First-principles data

optB88-vdW run on blue vitriol (CuSO4·5H2O) finished: magnetic moment = 0.05 μB per atom
rVV10 run on B20 CoSi in P213 finished: volume = 11.0 Å³ per atom
LAK run on rock-salt PbSe in Fm-3m finished: isotropic shear modulus = 26.7 GPa, isotropic Young's modulus = 67.1 GPa, isotropic Poisson's ratio = 0.254, elastic constant C11 = 106 GPa, elastic constant C12 = 15.4 GPa, elastic constant C13 = 15.4 GPa; vs experiment: shear modulus 25.3 GPa (300 K, ultrasonic pulse-echo), Young's modulus 64.3 GPa (polycrystal, resonant ultrasound spectroscopy), Poisson's ratio 0.29 (300 K, ultrasonic pulse-echo), C11 123.7 GPa (rock salt, 298 K), C12 19.3 GPa (rock salt, 298 K)
r2SCAN+D4 run on Al2W3O12 in Pbcn finished: formation energy = -2.61 eV per atom
revTPSS run on zinc-blende ZnS in F-43m (remark: without LO-TO splitting) finished: highest zone-center phonon = 265 cm⁻¹; vs experiment: highest zone-centre phonon 278 cm⁻¹ (at 16 K, by Raman scattering)
HSEsol run on Tl-2212 (Tl-2212) finished: lattice constant a = 3.818 Å, lattice constant c = 29.629 Å; vs experiment: a = 3.856, c = 29.26 Å (Tl2212, oxygen content 8+δ)
r2SCAN meta-GGA run on ruthenium sesquisilicide (Ru2Si3) in Pbcn finished: lattice constant a = 11.082 Å, lattice constant c = 5.537 Å; vs experiment: a = 10.991, b = 8.905, c = 5.495 Å (diffraction, on the paper's own axes)
r2SCANh run on Sr2YbNbO6 in P21/c finished: calculated band gap = 3.57 eV